Simulation summary

Formula, Space group, System, experiment, Functional, Remark, Result
Ni4GeSi, P4/mmm, -, -, MACE-MPA-0 (machine-learned potential), doubtful: it relaxed to a cell whose proportions differ from the given one's by over 8%, E_form -0.3 eV per atom
Ba2IrH5, I4mm, on the lattice of Sr2IrH5, -, LDA, -, "theoretical direct gap Eg,dir 0.454 eV"
Sr3Sc2O5Te, P4/mmm, -, -, PBEsol, -, imaginary part of the refractive index at 193 nm 1.772
Nb3Rh, Fm-3m, -, -, HSE06, doubtful: it includes the strain energy of another functional's geometry, relative energy vs. the Pm-3n polymorph 115.8 meV atom⁻¹
TiGeO4, I-4m2, +2% biaxial strain in the (001) plane, -, r2SCAN, -, strain perpendicular to the (001) plane -2.157 %
Mg3ScGaO6, R3m, -, -, r2SCAN, -, average volume per atom 11 Å^3/atom
Ga2AlBP4, R3m, -, -, PBEsol, -, "theoretical direct gap Eg,dir 0.851 eV"
L1₂-ordered Pt3Ag, -, -, -, WC, -, mean magnitude of the group velocity on the Fermi surface 4.218 10⁵ m/s
ZrPd6In, P4/mmm, -, -, PBEsol, without LO-TO splitting, highest optical phonon frequency at Γ 206 1/cm
Zn3Al5, R-3m, -, -, r2SCAN, -, theoretical band gap Eg 0.0 eV
Cu2HgSnS4, I-42m, -2.4% uniaxial strain along [100], "unstrained Cu2HgSnS4 (I-42m): band gap 0.83 eV (powder, UV/Vis/NIR diffuse reflectance)", HSE06, -, theoretical band gap Eg 0.8 eV
RbKNaAs, F-43m, -, -, LDA, -, bulk elastic modulus 23 GPa